ilmenite NiTiO3 (R-3, #148) (uniaxial [0001] strain of -0.5%) was studied in DFT (PBEsol) (remark: not the ground state), where its average volume per atom equals 9.8 Å³ per atom. As measured, unstrained NiTiO3 (R-3) has a volume of 10.11 Å³/atom (diffraction).
Within PET-OMAD-S (machine-learned potential), ordered In0.5Al0.5P0.5As0.5 (R3m, #160) is found to have an average volume per atom of 24.1 Å³ per atom.
ZrMo3CN (Imm2, #44) was studied in DFT (PBEsol), where its average volume per atom equals 12.7 Å³ per atom.
Within r2SCAN meta-GGA, Hf2Ta3VC6 (P-3m1, #164) is found to have an average volume per atom of 11.2 Å³ per atom.
Ru7Pd (Im-3m, #229) was studied in DFT (PBEsol), where its average volume per atom equals 13.9 Å³ per atom.
Within SevenNet-0 (machine-learned potential), Ti2NbAu (Fm-3m, #225) is found to have an average volume per atom of 17.1 Å³ per atom.
ordered MgSe0.25Te0.75 (R3m, #160) (biaxially strained by -0.8% in the (0001) plane) was studied in MACE-MPA-0 (machine-learned potential), where its average volume per atom equals 32.1 Å³ per atom.
VNi2 (I4/mmm, #139) was studied in r2SCAN meta-GGA, where its average volume per atom equals 11.3 Å³ per atom. Experiment gives VNi2 (Immm) a volume of 11.57 Å³/atom (diffraction).
Within DFT-LDA, CaYSe2 (P4/mmm, #123) is found to have an average volume per atom of 23.1 Å³ per atom.
Within HSE06 hybrid DFT, Cs4H3F (I4/mmm, #139) is found to have an average volume per atom of 31.2 Å³ per atom.
Within r2SCAN+rVV10, rhombohedral BN (uniaxial [11-20] strain of -2%) is found to have an average volume per atom of 8.6 Å³ per atom. Experimentally, unstrained BN (F-43m) has a volume of 5.91 Å³/atom (diffraction).
Within DFT-LDA, ZrSn2Se4Te2 (P3m1, #156) (biaxially strained by +1.5% in the (0001) plane) is found to have an average volume per atom of 26.6 Å³ per atom.